SevenNet-0 (machine-learned potential) predicts that the Fe-Pd-Pt-Ni compound Fe8Pd3Pt2Ni3 in Amm2, #38 has a lowest optical phonon at the zone centre (negative if imaginary) of 48.05 cm⁻¹. DFT-r2SCAN predicts that the Fe-Pd compound FePd8 in I4/mmm, #139 (collinear AFM, moments changing sign from one (101) plane to the next) has a net magnetic moment of 0.00 μB per atom. DFT-HSE06 predicts that Pb2MgZnTe4 in Pmmm has a theoretical band gap of 0.00 eV. DFT-PBEsol predicts that Rb3KZn2Pb2 in Pm (-0.75% biaxial strain in the (001) plane) has an energy relative to the unstrained cell of 0.205 meV/atom and a mean in-plane stress, positive in tension of -0.088 GPa. DFT-HSE06 predicts that the Pt-Ga compound Pt2Ga in P6_3/mmc, #194 (using the Pt2Al cell parameters) has a density of states within about 0.2 eV of the Fermi level of 0.201 states/eV per atom. MACE-MPA-0 (machine-learned potential) predicts that niobium molybdenum oxide (NbMo2O8) in C2/m, #12 (remark: without LO-TO splitting) has a highest zone-center phonon frequency of 788 cm⁻¹. DFT-r2SCAN gives indium nickel oxide (InNi7O12) in Im-3, #204 a volume of 9.1 Å³ per atom. DFT-r2SCAN predicts that mercury magnesium sulfide (HgMg2S3) in P3m1, #156 has a formation energy of -1.16 eV per atom. DFT-r2SCAN gives tantalum phosphide (TaP2) in P6/mmm, #191 a volume of 14.6 Å³ per atom. MACE-MPA-0 (machine-learned potential) predicts that the Nb-W-Mn compound NbWMn2 in Pm-3m, #221 has a volume of 13.9 Å³ per atom. WC gives the Zr-Ta-Mo compound ZrTa4Mo in Amm2, #38 ((010) plane strained biaxially by +3%) a density of states within about 0.2 eV of the Fermi level of 1.236 states/eV per atom. PET-OMat-S (machine-learned potential) gives NaGeP in R3m a lowest optical phonon at the zone centre (negative if imaginary) of 102.2 cm⁻¹. PET-OMat-S (machine-learned potential) gives the Mn-Ni-Zn compound MnNi6Zn in P-6m2, #187 a volume of 11.3 Å³ per atom. DFT-PBEsol predicts that PbZrO3 in Amm2 has a volume of 14.5 Å³ per atom. In the lab, it shows a volume of 14.36 Å³/atom (diffraction). PET-OMAD-S (machine-learned potential) predicts that the Y-Zn-Ga compound YZnGa in Imm2, #44 has a volume of 19.2 Å³ per atom. DFT-PBEsol predicts that copper indium bromide (CuInBr4) in I-4, #82 (remark: doubtful: two programs disagree under PBEsol) has a volume of 30.7 Å³ per atom. DFT (LDA) gives a 2D slab of titanium sulfide (TiS2) a mean in-plane Young's modulus of the sheet of 86.35 N/m. rVV10 gives the Pu-Co compound PuCo3 in R-3m, #166 (remark: doubtful) a volume of 14.5 Å³ per atom. TPSS gives potassium gold phosphide (KAu2P) in I-42d, #122 ((001) plane strained biaxially by -0.75%) (remark: doubtful) an energy relative to the unstrained cell of 0.292 meV/atom and a mean in-plane stress, positive in tension of -0.187 GPa. HSE06+D3 predicts that fcc Ar in Fm-3m, #225 (external pressure of 3 GPa) (remark: doubtful) has a hole mass (harmonic mean over directions) of 1.757 m_e. DFT-r2SCAN gives the Pt-Ni compound Pt3Ni5 in R3m, #160 (non-spin-polarized) a theoretical band gap of 0.00 eV. SevenNet-l3i5+D3(BJ) (machine-learned potential) predicts that Ga2Al5P7 in R3m (+2% uniaxial strain along [11-20]) has an energy relative to the unstrained cell of 2.798 meV/atom and a uniaxial stress, positive in tension of 2.223 GPa. DFT-r2SCAN gives the Ti-Mn-Fe compound TiMn2Fe5 in I4/mmm, #139 (external pressure of 2.5 GPa) (remark: doubtful: it relaxed to a cell whose proportions differ from the given one's by over 8%) a net magnetic moment of 2.33 μB per atom. DFT (LDA) gives C10H6Te2 in P-1, #2 ((001) biaxial strain, ε∥ = -3.6%, ε⊥ = 0) a theoretical band gap of 1.88 eV. DFT-r2SCAN gives palladium silicide (Pd2Si) in P6_3/mmc, #194 (external pressure of 5 GPa) a volume of 13.8 Å³ per atom. Measurements on Pd2Si (P-62m) at ambient pressure find a volume of 13.94 Å³/atom (diffraction). DFT-PBEsol predicts that SiCoGe in Pnma, #62 has a density of states within about 0.4 eV of the Fermi level of 0.585 states/eV per atom. DFT-PBEsol predicts that Sn4Ge2Se3Te3 in P2/m, #10 has a volume of 26.9 Å³ per atom. HSE06+D3 gives hafnium zirconium sulfide (Hf3ZrS8) in R-3m, #166 (+3.6% axial strain in the [1-100] direction) a mean transverse strain of -0.689 %. DFT-r2SCAN gives the U-Ru-Ga compound URuGa5 in P4/mmm, #123 (remark: not the ground state; doubtful) a volume of 18.1 Å³ per atom. GFN1-xTB (tight binding) predicts that the Mo-Ru compound MoRu6 in C2/m, #12 ((001) plane strained biaxially by -0.8%) has a volume of 14.7 Å³ per atom. HSE06+D3 gives C10H6Ga2F4N4 in C2/m, #12 a theoretical band gap of 4.92 eV. TM predicts that nickel lead silicide (Ni5PbSi) in P4/mmm, #123 has a formation energy of -0.14 eV per atom.